Calculated properties

Q: What does rSCAN give for Al2CdO4 in P-42m (remark: doubtful)?
A: The hole mass (harmonic mean over directions) is 4.698 m_e.

Q: What does SCAN+rVV10 give for K2RbCsCl4 in P2/m?
A: The formation energy is -2.3 eV per atom.

Q: What does PET-OMAD-S (machine-learned potential) give for SnCu2 in P63/mmc?
A: The volume is 15 Å³ per atom.

Task: estimate the HSE06 result for Bi2HgSn2 in I4/mmm.
Answer: density of states within about 0.2 eV of the Fermi level 0.302 states/eV per atom

Q: What does r2SCAN give for moganite (SiO2) in C2/c ((010) in-plane biaxial strain of +1.6%)?
A: The mean electron effective mass is 0.50 electron masses.
Measurements on SiO2 (amorphous) find an electron mass of 0.5 m_e (film, tunnelling effective mass, thermally grown thin oxide, Fowler-Nordheim tunnelling).

Task: estimate the SG4 result for In3NaAs2Se2 in P-4m2.
Answer: shear modulus (Hill average) 11.66 GPa, Young's modulus (Hill average) 31.84 GPa, elastic constant C11 72.79 GPa, elastic constant C12 16.41 GPa and elastic constant C13 30.07 GPa

Task: estimate the PBEsol result for Pt2Ag7 in I4/mmm (remark: doubtful).
Answer: density of states within about 0.2 eV of the Fermi level 0.367 states/eV per atom

Task: estimate the HSE06 result for AlGa2N3 in C2221.
Answer: lattice constant a 4.451 Å, lattice constant b 13.37 Å, lattice constant c 4.457 Å, density 5.223 g/cm³ and mean distance to the nearest neighbour 1.909 Å

Task: estimate the MACE-MPA-0 (machine-learned potential) result for CuAuS in Cmcm.
Answer: shear modulus (Hill average) 18.45 GPa, Young's modulus (Hill average) 49.64 GPa, highest zone-centre vibration of the computed cell 347.1 cm⁻¹, Poisson's ratio (Hill average) 0.345, longitudinal speed of sound in a polycrystal 3.043 km/s and transverse speed of sound in a polycrystal 1.480 km/s

Task: estimate the r2SCAN result for Zn2SbV3O8 in R-3m (remark: not the ground state).
Answer: bulk modulus 161 GPa

Q: What does r2SCAN give for Hg2CsP in I41/amd?
A: The density of states within about 0.2 eV of the Fermi level is 0.573 states/eV per atom.

Task: estimate the r2SCAN result for BiLa4As2Te in Imma.
Answer: formation energy -1.7 eV per atom

Task: estimate the B3LYP result for SeO2 in P42/mbc (+2.25% [110]/[001] shear strain).
Answer: onset of strong absorption (10 per μm) 5.764 eV, reflectance at 589 nm 10.86 %, refractive index at 589 nm 1.983, extinction coefficient at 589 nm 0.000, refractive index at 193 nm 2.880 and extinction coefficient at 193 nm 0.863
When unstrained SeO2 (P42/mbc) is measured, the refractive index is 1.76 (at 589 nm).

Task: estimate the rev-vdW-DF2 result for N in R-3c (remark: doubtful: the pseudopotential, basis or grid may have caused an error).
Answer: computed smallest direct gap 7.102 eV
When N2 (Pa-3) is measured, the optical gap is 8.5 eV (film, 6 K, VUV absorption).

Task: estimate the HSE06 result for IrPtAg2Al4 in P4mm.
Answer: computed band gap 0.0 eV

Task: estimate the RS-DDH result for C2N2S in Pbca.
Answer: computed band gap 6.5 eV